DFT results

When the (1 1 1) face of AuCu3-type ScIn3 (t_film = 5.1 Å) is calculated with WC (remark: doubtful), the density of states within about 0.2 eV of the Fermi level is 0.953 states/eV per atom.
When the (1 1 0) face of NbPt2Al3 (Pmc21) (t_film = 3.7 Å) is calculated with DFT-r2SCAN (remark: doubtful), the density of states within about 0.2 eV of the Fermi level is 0.329 states/eV per atom.
When the (0 1 0) face of ordered Zr0.5Ti0.5N (Pmmn) (t_film = 8.8 Å) is calculated with RPBE, the density of states within about 0.2 eV of the Fermi level is 0.427 states/eV per atom.
When KNi2Se2 (I4/mmm) is calculated with DFT-PBEsol, the density of states within about 0.2 eV of the Fermi level is 1.067 states/eV per atom.
We ran DFT-PBE on the (100) surface of IrNiGeSi (Pmn21) (5.3 Å film) and found that its density of states within about 0.2 eV of the Fermi level is 0.496 states/eV per atom.
When the (1 1 0) face of BeFeNiSi (F-43m) (t_film = 5.7 Å) is calculated with DFT-PBE (remark: doubtful), the density of states within about 0.2 eV of the Fermi level is 0.764 states/eV per atom.
We ran vdW-DF2 on TiVO4 (Cmmm) and found that its density of states within about 0.2 eV of the Fermi level is 0.486 states/eV per atom, its spin polarisation near the Fermi level is 99.94 % and its largest spin moment on one atom is 0.942 μB.
When the (1 1 0) face of L21 TiRu2Al (t_film = 4.3 Å) is calculated with DFT-PBEsol, the density of states within about 0.2 eV of the Fermi level is 1.127 states/eV per atom.
When the (001) surface of WMo2 (Fmmm) (13.3 Å film) is calculated with DFT-PBE, the density of states within about 0.2 eV of the Fermi level is 0.764 states/eV per atom.
When a (100)-oriented film of Fe2Co5 (t_film ≈ 8 Å, surface ∥ parent {310}_cubic, outermost Fe → Ru) is calculated with RPBE, the density of states within about 0.2 eV of the Fermi level is 1.261 states/eV per atom, the spin polarisation near the Fermi level is -55.14 % and the largest spin moment on one atom is 2.659 μB.
We ran DFT-r2SCAN on the (010) surface of ScMnNi2P2 (Pmc21) (13.7 Å film) and found that its density of states within about 0.2 eV of the Fermi level is 0.540 states/eV per atom, its spin polarisation near the Fermi level is 10.88 % and its largest spin moment on one atom is 3.527 μB.
We ran DFT-PBE on the (0 1 0) face of ordered Hf0.5Ti0.5Si (P21/m) (t_film = 3.7 Å) and found that its density of states within about 0.2 eV of the Fermi level is 0.715 states/eV per atom.
We ran PBE+D3(BJ) on SnPbGe2 (P3m1) and found that its density of states within about 0.2 eV of the Fermi level is 0.111 states/eV per atom.
When a (001)-oriented film of cobalt aluminide (CoAl) (with a thickness of about 12 Å, orientation given in the ordered crystal's own axes) is calculated with optB86b-vdW, the density of states within about 0.2 eV of the Fermi level is 0.870 states/eV per atom, the spin polarisation near the Fermi level is -21.29 % and the largest spin moment on one atom is 0.462 μB.
When Pt3Au (C2/c) is calculated with PW91, the density of states within about 0.2 eV of the Fermi level is 1.220 states/eV per atom.
We ran vdW-DF-cx on the (11-20) face of nickel trialuminide (NiAl3) (R-3m) (t_film = 8.4 Å) and found that its density of states within about 0.2 eV of the Fermi level is 0.406 states/eV per atom.
When the (11-20) face of InBNSb (P3m1) (t_film = 5.4 Å) is calculated with DFT-r2SCAN, the density of states within about 0.2 eV of the Fermi level is 0.171 states/eV per atom.
When the (0 1 0) face of orthorhombic platinum silicide (Pnma) (t_film = 3.6 Å) is calculated with DFT-PBE, the density of states within about 0.2 eV of the Fermi level is 0.611 states/eV per atom.
We ran DFT (LDA) on the (111) surface of Au3Li (Pm-3m) (9.2 Å film) (remark: doubtful) and found that its density of states within about 0.2 eV of the Fermi level is 0.263 states/eV per atom.
When the (100) surface of Cu3Al (Pmmn) (4.2 Å film) is calculated with DFT (LDA), the density of states within about 0.2 eV of the Fermi level is 0.420 states/eV per atom.
When the (110) surface of MnAu4 (I4/m) (13.7 Å film) is calculated with DFT-r2SCAN, the density of states within about 0.2 eV of the Fermi level is 0.314 states/eV per atom, the spin polarisation near the Fermi level is -15.14 % and the largest spin moment on one atom is 4.222 μB.
When the (100) surface of D022 NbAl3 (I4/mmm) (3.8 Å film) is calculated with DFT-r2SCAN, the density of states within about 0.2 eV of the Fermi level is 0.854 states/eV per atom.
We ran DFT-PBE on L12 Fe3Ge and found that its density of states within about 0.2 eV of the Fermi level is 0.706 states/eV per atom, its spin polarisation near the Fermi level is -63.06 % and its largest spin moment on one atom is 2.140 μB. In experiments on Fe3Ge (Pm-3m), the ordered moment is 2.2 μB (for Fe, by magnetisation measurements).
When CsCl-type LiAg is calculated with PW91, the density of states within about 0.2 eV of the Fermi level is 0.286 states/eV per atom and the mean Fermi velocity is 10.31 10⁵ m/s.
We ran DFT (LDA) on a sheet of YCI (C2/m) (2 layers) and found that its density of states within about 0.2 eV of the Fermi level is 0.268 states/eV per atom.
We ran AM05 on the (110) surface of FeNi2 (I4/mmm) (5.3 Å film) and found that its density of states within about 0.2 eV of the Fermi level is 1.233 states/eV per atom and its largest spin moment on one atom is 3.001 μB.
We ran DFT-PBEsol on the (0 1 0) face of PdNi2 (Immm) (t_film = 5.3 Å) and found that its density of states within about 0.2 eV of the Fermi level is 1.612 states/eV per atom, its spin polarisation near the Fermi level is -73.25 % and its largest spin moment on one atom is 0.798 μB.
We ran DFT-PBE on the (10-10) surface of Zr2BC (R-3m) (3.9 Å film) and found that its density of states within about 0.2 eV of the Fermi level is 0.365 states/eV per atom.
When a (111) film of Ni3Fe (about 8 Å thick) is calculated with DFT-PBE, the density of states within about 0.2 eV of the Fermi level is 0.827 states/eV per atom and the largest spin moment on one atom is 2.912 μB.
When the (1 1 1) face of Cu3Au-type Cu3Pt (t_film = 8.5 Å) is calculated with DFT-PBE, the density of states within about 0.2 eV of the Fermi level is 0.352 states/eV per atom.
We ran DFT-PBE on the (1 1 0) face of HfBiZn (P4/mmm) (t_film = 6.8 Å) (remark: doubtful: the cells may differ in a second way, such as a distortion that only some of them made, so their differences needn't come from the stated change) and found that its density of states within about 0.2 eV of the Fermi level is 0.447 states/eV per atom.
We ran RPBE on the (0 0 1) face of Ag2Al3 (C2/m) (t_film = 10.0 Å) and found that its density of states within about 0.2 eV of the Fermi level is 0.401 states/eV per atom.